Simulation summary

According to DFT-r2SCAN, L12 Ni₃Mn [Pm3̄m] has a net magnetic moment μ of 1.4 μB/atom. Measurements on it find a saturation moment per atom of 1.1 μB (Cu3Au type, 0 K, ordered state).
According to DFT-PBEsol, Cu2MnSn [Ama2] (+1.5% uniaxial strain along [100]) (remark: not the ground state) has a net magnetic moment μ of 0.7 μB/atom. Measurements on unstrained Cu2MnSn (Fm-3m) find a saturation moment per atom of 1.02 μB.
According to DFT-r2SCAN, Mn₂LuSb₂ [P3̄m1] has a net magnetic moment μ of 0.0 μB/atom.
At the DFT-r2SCAN level, RuAg [P-6m2] (remark: doubtful) shows a net magnetic moment μ of 0.7 μB/atom.
According to DFT-r2SCAN, L10 NiFe [P4/mmm] (at 20 GPa) has a net magnetic moment μ of 1.7 μB/atom. Experimentally, Fe0.5Ni0.5 (alloy, Fm-3m) at ambient pressure has a saturation moment per atom of 1.65 μB (magnetisation).
At the DFT-PBEsol level, Co₄B₃ [C2/c] (uniaxial [100] strain of +1%, laterally clamped) shows a net magnetic moment μ of 0.1 μB/atom.
At the optB86b-vdW level, Mn₃W₃B₄ [Amm2] (uniaxial [001] strain of +3%, laterally clamped) shows a net magnetic moment μ of 0.5 μB/atom.
According to DFT-r2SCAN, MoFeAs₂ [Pmn2₁] has a net magnetic moment μ of 0.6 μB/atom.
At the vdW-DF-C09 level, CdCoO2 [Pmmm] shows a net magnetic moment μ of 0.0 μB/atom.
According to DFT (LDA), B2 CuTi [Pm3̄m] has a net magnetic moment μ of 0.2 μB/atom.
According to DFT-PBE, ordered FeS₀.₅Se₀.₅ [P2₁/m] has a net magnetic moment μ of 0.0 μB/atom.
According to DFT-PBE, MnHfB [P6̄2m] has a net magnetic moment μ of 0.5 μB/atom.
According to DFT-r2SCAN, Fe₂O₃ [R3̄c] (ε_biax = -3% in the (0001) plane) has a net magnetic moment μ of 0.4 μB/atom. Measurements on unstrained Fe2O3 (α (hematite), R-3c) find a saturation moment per atom of 0.002 μB (in a saturating field, along perpendicular to [111], weak ferromagnetic moment of canted antiferromagnet).
At the PBE+U level, CoFeLa₂O₆ [P2₁/c] shows a net magnetic moment μ of 0.1 μB/atom.
At the BLYP level, FeGaAg₂Te₄ [I4̄] (with the lattice vectors of Ag₂GaAlTe₄) shows a net magnetic moment μ of 0.5 μB/atom.
At the DFT-PBEsol level, CoFeSr₂O₆ [Fm3̄m] shows a net magnetic moment μ of 0.6 μB/atom. As measured, SrFe0.5Co0.5O3 (alloy, Pm-3m) has a saturation moment per atom of 0.604 μB.